First-principles data

- tetragonal CaPbS2 [P4/mmm]: DFT (PBE) electron effective mass m* 0.16 mₑ
- W2MoS5Se [Cm]: PET-MAD-S 1.6+D3(BJ) (machine-learned potential) lowest optical-branch frequency at the BZ center (negative for an imaginary mode) 104.2 cm⁻¹
- Ba2RuTaO6 [Fm-3m]: TPSS (remark: doubtful) spin polarisation of the electronic states near the Fermi level -90.71 %, maximum local spin moment 0.750 Bohr magnetons
- trigonal LaYO3 (lanthanum yttrium oxide) [P3m1]: DFT (PBE) volume 15.2 Å³ per atom
- tetragonal CuGe2Zn3O6 [P4mm], keeping the CuGe2Sn3O6 lattice: rev-vdW-DF2 maximum local spin moment 0.090 Bohr magnetons
- rhombohedral K4ZnPAs [R3m]: DFT (PBEsol) heat of formation -0.40 eV/atom
- cubic Mo3Ir [Pm-3n], +1.5% biaxial strain parallel to (110), zero out-of-plane strain: DFT-LDA N(E) within ~0.2 eV of EF 1.273 states/eV per atom
- trigonal Cd2AsCl [P3m1]: DFT (PBEsol) (remark: without LO-TO splitting) maximum zone-center phonon frequency (no LO-TO splitting) 214 cm⁻¹
- hexagonal indium(III) nitride: DFT (PBEsol) (remark: doubtful) Hill-averaged shear modulus GH 52.76 GPa, polycrystalline Young's modulus (Hill) 140.0 GPa, elastic tensor component C11 212.6 GPa, elastic tensor component C12 108.0 GPa, elastic tensor component C13 88.41 GPa, elastic tensor component C33 221.0 GPa; vs observed: C12 104 GPa (wurtzite, 300 K); InN (P63mc): C11 225 GPa (film, grazing-incidence inelastic x-ray scattering), C13 108 GPa (film, grazing-incidence inelastic x-ray scattering), C33 265 GPa (film, grazing-incidence inelastic x-ray scattering)
- tetragonal CoGe2 (cobalt digermanide) [I4/mmm]: r2SCAN meta-GGA (remark: doubtful: it includes the strain energy of another functional's geometry) energy relative to the Cmce phase 396.2 meV atom⁻¹
- GaAl2P3 [Imm2]: r²SCAN+rVV10 hole effective mass (harmonic mean over directions) 0.318 mₑ
- LiMg2 [P63/mmc]: MEAM (force field) volume 21.7 Å³ per atom
- tetragonal PbAl2HfO6 [I-42m], under 20 GPa: rVV10 volume 9.8 Å³ per atom
- CrW3C2N2 [Fmm2], +2.4% biaxial strain in the (001) plane: r2SCAN meta-GGA N(E) within ~0.2 eV of EF 0.404 states/eV per atom, strain energy Es 30.64 meV atom⁻¹, average in-plane stress (tensile positive) 19.99 GPa
- rhombohedral FeCo [R-3m]: DFT (PBE) calculated density 8.289 g/cm3, average nearest-neighbor distance ⟨dNN⟩ 2.518 Å, a-axis length 2.549 Å, c-axis lattice parameter 12.26 Å, average distance from the Co site to its 12 nearest neighbors 2.534 Å; vs observed: FeCo (phase not stated): density 8031 kg/m³, or 8.031 g/cm³
- monoclinic LiNbSe3 [C2/m]: MS2 (remark: doubtful: it includes the strain energy of another functional's geometry) heat of formation -0.82 eV/atom
- rhombohedral Ti2CN [R-3m]: DFT (PBEsol) volume 9.6 Å³ per atom
- rhombohedral BiFeAl2O6 [R3]: HSE06 hybrid DFT (remark: not the ground state) magnetic moment per atom 0.50 μB/atom
- ordered WS0.5Se1.5, two-dimensional (2D) nanosheet, uniaxial strain εyy = -0.8%, y in-plane and ⊥ shortest lattice vector: r2SCAN meta-GGA electron effective mass m* 0.34 mₑ
- orthorhombic TaNbO5 [Imma]: DFT (PBEsol) (remark: doubtful: it includes the strain energy of another functional's geometry) heat of formation -2.84 eV/atom
- Bi3SbTe6, two-dimensional (2D) nanosheet: DFT (PBE) electron affinity 4.35 eV
- orthorhombic W2Mg3 [Fmmm]: PET-OMAD-S (machine-learned potential) (remark: without LO-TO splitting) maximum zone-center phonon frequency (no LO-TO splitting) 281 cm⁻¹
- cubic WS3 (tungsten trisulphide) [Pm-3m]: DFT (PBE) N(E) within ~0.2 eV of EF 0.648 states/eV per atom, mean magnitude of the group velocity on the Fermi surface 5.172 10⁵ m/s, Hill-averaged shear modulus GH 41.54 GPa, polycrystalline Young's modulus (Hill) 108.9 GPa, elastic tensor component C11 216.9 GPa, elastic tensor component C12 35.36 GPa
- orthorhombic ordered GaAs0.25Sb0.75 [Cmmm], keeping the In4AsSb3 lattice: r2SCAN meta-GGA calculated electronic band gap 0.00 eV; vs observed: unstrained GaAs0.25Sb0.75 (alloy, F-43m): band gap 0.68 eV (polycrystal, 300 K, optical)
- trigonal CaMn2SbBi [P3m1], under uniaxial strain of -1.6% in the [11-20] direction: DFT-LDA volume 23.3 Å³ per atom
- tetragonal YMnSi [P4/nmm]: r2SCAN meta-GGA N(E) within ~0.2 eV of EF 0.482 states/eV per atom, spin polarisation of the electronic states near the Fermi level -61.25 %, maximum local spin moment 2.427 Bohr magnetons
- monoclinic ordered TiSi0.625Ge0.375 [Cm], under 4 GPa: DFT (PBE) volume 15.1 Å³ per atom
- tetragonal Fe6CoPt [P4/mmm], (001) in-plane biaxial strain of +0.5%: EAM (force field) volume 11.5 Å³ per atom
- monoclinic Fe2Ni [C2/m], (001) in-plane biaxial strain of -1%: MEAM (force field) volume 11.5 Å³ per atom
- orthorhombic ordered W0.75Mo0.25Se2 [Pmm2], under uniaxial strain of +1.6% in the [100] direction: SCAN calculated electronic band gap 1.03 eV
- Co4GaGe3 [R3], -2% biaxial strain in the (11-20) plane: DFT-LDA N(E) within ~0.2 eV of EF 0.885 states/eV per atom, spin polarisation of the electronic states near the Fermi level -8.42 %, maximum local spin moment 0.070 Bohr magnetons
- trigonal ordered Ga0.5Al0.5N [P3m1], +2.25% biaxial strain parallel to (0001), zero out-of-plane strain: DFT (PBE) (remark: without LO-TO splitting) maximum zone-center phonon frequency (no LO-TO splitting) 657 cm⁻¹